HSE06, corrected for spin-orbit coupling run on chalcostibite CuSbS2 (Pnma) finished: calculated direct band gap = 1.66 eV; vs experimental value: smallest direct gap = 1.41 eV (orthorhombic chalcostibite, powder, UV-VIS-NIR diffuse reflectance)
r²SCAN0 run on hexagonal NiS finished: calculated direct band gap = 4.12 eV
DFT-HSE06 run on Ba2InSbSe5 (Cmc21), r2SCAN+rVV10 optimized structure finished: calculated direct band gap = 2.03 eV
r²SCANh run on cubic GaV4Se8 finished: calculated direct band gap = 1.04 eV; vs experimental value: band gap = 0.17 eV (cubic lacunar spinel, single crystal, 300 K, infrared reflectivity)
an optimally tuned hybrid with spin-orbit coupling run on Ag3VO4 (C2/c), r²SCAN-relaxed geometry finished: calculated direct band gap = 3.36 eV
PBE0 run on X2-Y2SiO5 finished: calculated direct band gap = 7.21 eV; vs experimental value: optical gap = 6.69 eV (8 K)
G₀W₀@r²SCAN run on Na2In2GeS6 (Cc), r2SCAN+rVV10 optimized structure finished: calculated direct band gap = 4.05 eV; vs experimental value: band gap = 3.17 eV (powder, 298 K, UV-vis diffuse reflectance)
rVV10 run on ordered chalcopyrite ZnSnP2 finished: calculated direct band gap = 0.48 eV; vs experimental value: band gap = 1.66 eV
r²SCANh run on YAP (YAlO3) finished: calculated direct band gap = 7.19 eV
HLE17 run on Li2WO3(TeO3) (P21/c), r²SCAN-relaxed geometry finished: calculated direct band gap = 3.82 eV
HISS run on orthorhombic SrPbO3 (Pnma), r²SCAN-relaxed geometry finished: calculated direct band gap = 1.70 eV; vs experimental value: band gap = 1.76 eV (optical)
DFT-HSE06 run on In(OH)3 (R-3), r²SCAN-relaxed geometry finished: calculated direct band gap = 4.76 eV; vs experimental value: In(OH)3 (cubic, Im-3): band gap = 4.99 eV (powder, UV-vis diffuse reflectance)
PBE0 run on pyrite-type OsSe2 finished: calculated direct band gap = 1.60 eV
revPBE run on 3R-ZrCl2 (R3m) (remark: it relaxed far from the starting structure) finished: calculated direct band gap = 1.53 eV
r²SCAN0 run on tetragonal Cd3P2 finished: calculated direct band gap = 1.56 eV; vs experimental value: band gap = 0.55 eV (tetragonal, low (cryogenic) temperature)
an optimally tuned hybrid with spin-orbit coupling run on AgIO3 (Pca21), r2SCAN+rVV10 optimized structure finished: calculated direct band gap = 5.24 eV; vs experimental value: band gap = 3.4 eV (approximate value)
LAK run on monoclinic SrCrO4, r²SCAN-relaxed geometry finished: calculated direct band gap = 3.24 eV
HISS run on ZnCo2O4 (Fd-3m), on the r2SCAN+U structure finished: calculated direct band gap = 5.20 eV; vs experimental value: ZnCo2O4 (Fd-3m): optical gap = 2.26 eV (film, optical transmission)
PBE0 run on SrO2 (I4/mmm) finished: calculated direct band gap = 5.35 eV
HSE06, corrected for spin-orbit coupling run on trigonal Cs3Sb2Cl9 (P321) finished: calculated direct band gap = 2.96 eV; vs experimental value: Cs3Sb2Cl9 (orthorhombic beta phase, Pnma): optical gap = 2.86 eV (UV-vis absorption)
PBE0 run on WOCl4 (I4) finished: calculated direct band gap = 3.87 eV
G₀W₀@r²SCAN run on rutile SnO2 (P42/mnm), r²SCAN-relaxed geometry finished: calculated direct band gap = 3.31 eV; vs experimental value: band gap = 3.7 eV (rutile)
B3LYP run on gillespite I (BaFeSi4O10) finished: calculated direct band gap = 4.59 eV
r²SCANh run on monoclinic La2Ti2O7 finished: calculated direct band gap = 4.24 eV; vs experimental value: band gap = 3.8 eV (monoclinic perovskite)
HSE06+D3 run on phenacite-type Li2WO4 finished: calculated direct band gap = 6.93 eV
DFT-PBEsol run on CsTbCdSe3 (Cmcm) (remark: 4f levels left out) finished: calculated direct band gap = 2.05 eV; vs experimental value: band gap = 2.67 eV (single crystal, (010) face)
PBE0 run on chalcopyrite CdSnAs2 (I-42d) finished: calculated direct band gap = 0.76 eV; vs experimental value: band gap = 0.26 eV
revPBE run on Cs2Hg3S4 (Ibam) finished: calculated direct band gap = 1.86 eV; vs experimental value: band gap = 2.81 eV (direct)
r²SCAN0 run on clinopyroxene CaMgSi2O6 finished: calculated direct band gap = 8.34 eV
r²SCANh run on α-BeCl2 finished: calculated direct band gap = 8.22 eV
r²SCANh run on anglesite (PbSO4) (Pnma) finished: calculated direct band gap = 5.78 eV
G₀W₀@PBE run on CsErZnSe3 (Cmcm), r2SCAN+rVV10 optimized structure (remark: 4f levels left out) finished: calculated direct band gap = 3.62 eV; vs experimental value: optical gap = 2.56 eV (for the face normal to the 10.9 Å axis, at an unstated temperature, by optical absorption, on a single crystal)